DFT results

CuHf2Sb3 (P-4m2) by r2SCAN meta-GGA => cell length a 3.905 angstrom, c 8.543 angstrom, ρ 10.02 g cm⁻³, average nearest-neighbour interatomic distance 2.870 angstrom [measured: a = 3.922, c = 8.595 Å (diffraction)]
PV3 (Pm-3n) by r2SCAN meta-GGA => atomic volume 12.2 Å3/atom
CaMg2Sb2 (P-3m1) by HSE06@PBE => computed minimum vertical band gap 1.985 eV
Al4GeO10Ti (Amm2) by MACE-MPA-0 (machine-learned potential) (remark: without LO-TO splitting) => highest-frequency Γ mode without LO–TO splitting 868 1/cm
Cu3Ni4 (R3), on the lattice of Pt4Cu3 by SevenNet-0 (machine-learned potential) => min. optical phonon freq. at Γ (imag. as negative) 56.16 1/cm
BGaP2 (P-4m2), +2.4% biaxial strain in the (110) plane, other dimensions held by PET-OMat-S (machine-learned potential) => energy difference ΔE with respect to the unstrained lattice 14.18 meV atom⁻¹, average in-plane normal stress (+ tensile, − compressive) 5.635 GPa
AlCdMgPt2 (I-4m2) by DFT (PBEsol) => computed electronic band gap 0.00 eV
Al4Sb2SnTe (I-42m) by PBEsol+D3(BJ) => atomic volume 28.6 Å3/atom
GaTa3 (P4/mmm) by HSE06 hybrid DFT (remark: doubtful) => Fermi velocity averaged over the Fermi surface 3.427 10⁵ m/s
Ag2BiSbSe4 (P2/m) by MACE-MPA-0 (machine-learned potential) => bulk modulus B0 53 GPa
CuTiZr (P4/nmm) by r2SCAN+SOC => formation energy from the elements -0.12 eV/atom
CaCu2SiTe4 (I-42m) by DFT-LDA => directionally averaged hole effective mass (harmonic mean) 0.440 m₀